{"formula": "TiTaNb2Co8", "sg": "R3m", "case": "+1.5% biaxial strain in the (0001) plane", "xc": "r2SCAN", "DOS within ~0.4 eV of EF [states/eV per atom]": 1.390, "strain energy [meV per atom]": 7.818, "mean in-plane stress (negative in compression) [GPa]": 6.921}
{"formula": "FeNiP2Br2", "sg": "Pm", "case": "-3.6% biaxial strain in the (001) plane", "xc": "PBEsol", "mean atomic volume [Å³/atom]": 15.9}
{"formula": "tetragonal Zr2HfSiO8", "sg": "I-4m2", "xc": "MACE-MPA-0 (machine-learned potential)", "formation energy [eV atom⁻¹]": -3.26}
{"formula": "cubic Fe5CdO8 (iron cadmium oxide)", "sg": "F-43m", "xc": "WC", "DOS within ~0.4 eV of EF [states/eV per atom]": 0.469, "spin polarization P close to the Fermi level [%]": -46.29, "largest local spin magnetic moment μ_spin [μB]": 3.628}
{"formula": "orthorhombic SnGeSi", "sg": "Imma", "xc": "PBE", "remark": "doubtful", "DOS within ~0.2 eV of EF [states/eV per atom]": 0.063}
{"formula": "Si3C2Ge", "sg": "Imm2", "case": "+1.6% uniaxial strain along [100]", "xc": "PBEsol", "maximum first-shell C–neighbour separation r_max [Å]": 1.944, "average transverse strain [%]": -0.319}
{"formula": "rhombohedral BiAlO3", "xc": "AM05", "direction-averaged hole mass mh (harmonic mean) [m_0]": 1.614}
{"formula": "tetragonal SrCrO4 (strontium chromate(VI))", "sg": "I41/amd", "xc": "RPBE", "calculated smallest valence-to-conduction band gap at the same k-point [eV]": 2.477}
{"formula": "Pt6AgIn", "sg": "P4/mmm", "case": "+2% biaxial strain in the (110) plane", "xc": "r2SCAN", "DOS within ~0.2 eV of EF [states/eV per atom]": 0.885, "strain energy [meV per atom]": 11.17, "mean in-plane stress (negative in compression) [GPa]": 5.683}
{"formula": "alpha-Ga2O3", "sg": "R-3c", "xc": "PBE", "mean atomic volume [Å³/atom]": 10.2, "lab value": "Ga2O3 (C2/m): volume 10.44 Å³/atom (273 K, diffraction)"}
{"formula": "orthorhombic CuPb3O4 (copper lead oxide)", "sg": "Fmm2", "xc": "PW91", "total magnetic moment per atom [μ_B/atom]": 0.00}
{"formula": "tetragonal SrCaGaTaO6", "sg": "I-4", "case": "+2.4% biaxial strain in the (001) plane", "xc": "r2SCAN", "electron effective mass [m_0]": 1.81}
{"formula": "SiO2", "sg": "Ima2", "xc": "PET-MAD-S 1.6 (machine-learned potential)", "mean atomic volume [Å³/atom]": 17.8, "lab value": "SiO2 (P3121): volume 12.58 Å³/atom (diffraction)"}
{"formula": "HfV2N3", "sg": "P-3m1", "case": "on the lattice of HfZr2N3", "xc": "PBE", "DOS within ~0.2 eV of EF [states/eV per atom]": 0.558, "spin polarization P close to the Fermi level [%]": 22.52, "largest local spin magnetic moment μ_spin [μB]": 0.458}
{"formula": "rhombohedral ordered Sc0.75Al0.25N", "sg": "R-3m", "case": "+1% uniaxial strain along [11-20]", "xc": "PBE", "calculated electronic band gap [eV]": 0.18}
{"formula": "cubic PdCuNiSn intermetallic", "sg": "F-43m", "case": "on the lattice of AgCuNiSn", "xc": "LDA (VWN)", "DOS within ~0.2 eV of EF [states/eV per atom]": 0.530, "average vF [10⁵ m/s]": 6.738, "largest local spin magnetic moment μ_spin [μB]": 0.000}
{"formula": "cubic BiPb2TaO6 (bismuth lead tantalum oxide)", "sg": "Fm-3m", "xc": "mBJ", "electron effective mass [m_0]": 0.43}
{"formula": "rhombohedral NaAg4Sb2 (sodium silver antimonide)", "sg": "R-3m", "case": "-1.5% uniaxial strain along [1-100]", "xc": "PBEsol", "mean atomic volume [Å³/atom]": 21.9}
{"formula": "rhombohedral FePd (iron palladium)", "sg": "R-3m", "case": "spins alternating (0001) planes", "xc": "PBEsol", "DOS within ~0.4 eV of EF [states/eV per atom]": 1.082, "largest local spin magnetic moment μ_spin [μB]": 2.819, "E − EFM (reference started ferromagnetic) [meV per Fe atom]": 25.89, "lab value": "FePd (CuAuI type, P4/mmm): ordered moment 2.85 μB (for Fe)"}
{"formula": "tetragonal MgZn2O3 (magnesium zinc oxide)", "sg": "I-4m2", "case": "+2.4% biaxial strain in the (001) plane, other dimensions held", "xc": "PBEsol", "minimum optical phonon frequency ω_min at the Γ point (imaginary modes negative) [cm-1]": 122.5}
{"formula": "monoclinic Ga2Al2PAs3", "sg": "Cm", "case": "-1% uniaxial strain along [100]", "xc": "PBE", "calculated electronic band gap [eV]": 1.01}
{"formula": "tetragonal ordered Ge0.75Sn0.25", "sg": "P-4m2", "xc": "MACE-MPA-0 (machine-learned potential)", "mean atomic volume [Å³/atom]": 26.1}
{"formula": "Co2Ni6Si3Ge", "sg": "P3m1", "case": "at 15 GPa", "xc": "PBEsol", "relative volume variation [%]": -5.662}
{"formula": "monoclinic Zr2NiZnAl2 intermetallic", "sg": "C2/m", "case": "-3% biaxial strain in the (001) plane", "xc": "PBEsol", "mean atomic volume [Å³/atom]": 15.9}
{"formula": "t-tellurium", "case": "+2.4% uniaxial strain along [1-100]", "xc": "r2SCAN", "mean atomic volume [Å³/atom]": 36.6, "lab value": "unstrained Te (P3121): volume 33.99 Å³/atom (diffraction)"}
{"formula": "trigonal CoCuAl intermetallic", "sg": "P3m1", "xc": "MACE-MPA-0 (machine-learned potential)", "mean atomic volume [Å³/atom]": 12.2}
{"formula": "monoclinic SnGeSb2Te5", "sg": "Cm", "xc": "PBEsol", "remark": "doubtful: it includes the strain energy of another functional's geometry", "formation energy [eV atom⁻¹]": -0.10}
{"formula": "orthorhombic Ta3SbSe10", "sg": "Pmm2", "xc": "SevenNet-l3i5 (machine-learned potential)", "mean atomic volume [Å³/atom]": 31.4}
{"formula": "trigonal ordered Hg0.25Zn0.75S", "sg": "P3m1", "case": "-1.5% biaxial strain in the (0001) plane", "xc": "HSE06@PBE", "calculated smallest valence-to-conduction band gap at the same k-point [eV]": 1.712}
{"formula": "cubic MnPtSb (manganese platinum antimonide)", "sg": "F-43m", "xc": "PBE", "Debye characteristic temperature from elastic data [K]": 208.4}
{"formula": "hexagonal Pd6GeSi2", "sg": "P-6", "case": "at 9 GPa", "xc": "PBEsol", "relative volume variation [%]": -4.152}
{"formula": "trigonal ZnPb2SnO5 (zinc lead tin oxide)", "sg": "P3m1", "case": "-0.8% biaxial strain in the (0001) plane", "xc": "rev-vdW-DF2", "relative change in the (0001) interplanar spacing [%]": 0.939}